Computed values

compound, symmetry, system, theory, remark, calculated band gap [eV], lab value
Ruddlesden–Popper Ba3Zr2O7, -, -, SCAN, -, 3.63, -
barium dihydride (BaH2), Fm-3m, -, PBE+D3, -, 1.18, -
In6TeSe2S3, Cm, -3.6% uniaxial strain along [100], HSE06@PBE, -, 1.22, -
MgHgSeTe, R3m, -, hybrid DFT (HSE06), -, 0.90, -
lead monoxide (PbO), -, "two-dimensional structure, +0.5% uniaxial strain along a shortest lattice vector", PBE0@PBE, -, 4.48, -
InGa2AlAs4, P-4m2, -2.4% uniaxial strain along [100], GW (G₀W₀@PBE), -, 1.05, -
CuPt-ordered Ga0.5Al0.5As, -, at 2 GPa, DFT (r2SCAN), -, 1.48, -
Pb3CGe2, I-4m2, -, DFT (PBE), -, 0.00, -
tetragonal diplatinum silicide, -, +0.5% biaxial strain in the (001) plane, DFT (PBEsol), -, 0.00, -
L10 NiFe, P4/mmm, +1% uniaxial strain along [100], LDA (VWN), -, 0.00, -
TaW3N4, P-3m1, -, WC, -, 0.00, -
ordered HgBr0.5I0.5, I4mm, +1% biaxial strain in the (110) plane, PBE0@PBE, -, 2.86, -
Cs2CaH2Cl2, P4/mmm, -, DFT-LDA, -, 3.44, -
lithium magnesium germanate (Li2MgGeO4), C2/m, -, HSE06@PBE, -, 5.28, "Li2MgGeO4 (orthorhombic Pmn2_1, Pmn21): band gap 5.47 eV (powder, 300 K, diffuse reflectance spectroscopy)"
ordered Sn0.5Ge0.5Se, Cm, -, GW (G₀W₀@PBE), doubtful: the gap is so narrow that the bands may be crossed or inverted, 0.04, -
trigonal elemental selenium, -, +2% uniaxial strain along [11-20], HSE06@PBE, -, 1.56, "unstrained Se (hexagonal, P3121): band gap 1.74 eV (300 K)"
carbon (C), Fd-3m, +0.5% biaxial strain in the (111) plane, non-SCC DFTB (tight binding), -, 7.62, "unstrained C (diamond, Fd-3m): band gap 5.47 eV"
Ge2SiN4, Cc, -2.4% biaxial strain in the (001) plane, DFT (PBE), -, 3.06, -
ordered W0.5Mo0.5Se2, -, "two-dimensional structure, +2.25% uniaxial strain in its plane, at right angles to a shortest lattice vector, other dimensions held", HSEsol, -, 1.86, -
lanthanum trifluoride (LaF3), Pnma, +0.5% uniaxial strain along [100], HSE06+D3(BJ)-ATM, -, 9.63, unstrained LaF3 (P-3c1): band gap 10.0 eV (approximate value)
Pb2TiSnO6, P4/mmm, -, hybrid DFT (HSE06), -, 3.02, -
ordered HgSe0.5Te0.5, R3m, -, HSE03, -, 0.00, -
aluminum orthovanadate (AlVO4), Cmmm, -, DFT (PBE), -, 0.28, -
B1 thorium(IV) carbide, -, -, MS2, -, 0.00, "band gap 0 eV (a metal, no gap)"